{"compound": "ordered PbSe0.5S0.5", "space_group": "P4/mmm", "method": "SevenNet-0 (machine-learned potential)", "volume [Å3/atom]": 29}
{"compound": "hexagonal-diamond Ge", "space_group": "P63/mmc", "method": "PET-OMat-S+D3(BJ) (machine-learned potential)", "volume [Å3/atom]": 23, "experimental value": "Ge (Fd-3m): volume = 22.64 Å³/atom (298 K, diffraction)"}
{"compound": "Mo", "space_group": "Im-3m", "method": "r2SCAN", "volume [Å3/atom]": 16, "experimental value": "volume = 15.59 Å³/atom (diffraction)"}
{"compound": "MgSnN2", "space_group": "P-6m2", "method": "PET-OMAD-S (machine-learned potential)", "volume [Å3/atom]": 13}
{"compound": "ordered SnS1.75Se0.25", "space_group": "Cm", "method": "PBE+D3(BJ)", "volume [Å3/atom]": 23}
{"compound": "HfSnO4", "space_group": "P-42_1m", "method": "SevenNet-l3i5 (machine-learned potential)", "volume [Å3/atom]": 13}
{"compound": "YNi2B2C", "space_group": "I4/mmm", "method": "MACE-MPA-0 (machine-learned potential)", "volume [Å3/atom]": 11}
{"compound": "B1 InN", "method": "r2SCAN", "volume [Å3/atom]": 13, "experimental value": "InN (P63mc): volume = 15.39 Å³/atom (diffraction)"}